| crystal | space group | method | result | observed |
|---|---|---|---|---|
| Zr$_{4}$O$_{4}$TeS$_{3}$ | R3 | DFT (PBE) | mass per unit volume 5.454 g cm⁻³; average distance from each atom to its closest neighbor 2.283 Å; lattice parameter a 8.327 Å; lattice constant c 9.927 Å; mean interatomic distance between sulfur and its 11 nearest neighbouring atoms 2.978 Å; mean interatomic distance between tellurium and its 11 nearest neighbouring atoms 3.074 Å | - |
| Ti$_{3}$SiO$_{8}$ | Immm | r2SCAN meta-GGA | mass per unit volume 4.249 g cm⁻³; average distance from each atom to its closest neighbor 1.854 Å; lattice parameter a 5.805 Å; unit-cell parameter b 6.336 Å; lattice constant c 6.369 Å; mean interatomic distance between titanium and its 6 nearest neighbouring atoms 1.956 Å | - |
| antiperovskite AuRb$_{3}$O | - | DFT (PBEsol) | mass per unit volume 4.766 g cm⁻³; average distance from each atom to its closest neighbor 2.961 Å; lattice parameter a 5.469 Å; mean interatomic distance between rubidium and its 2 nearest neighbouring atoms 2.734 Å | a = 5.501 Å (diffraction) |
| ordered Hf$_{0.5}$Zr$_{0.5}$O$_{2}$ | Pc | DFT (PBEsol) | mass per unit volume 8.306 g cm⁻³; average distance from each atom to its closest neighbor 2.062 Å; lattice parameter a 5.056 Å; unit-cell parameter b 5.033 Å; lattice constant c 5.243 Å; lattice parameter β (conventional cell) 90.14 degrees | - |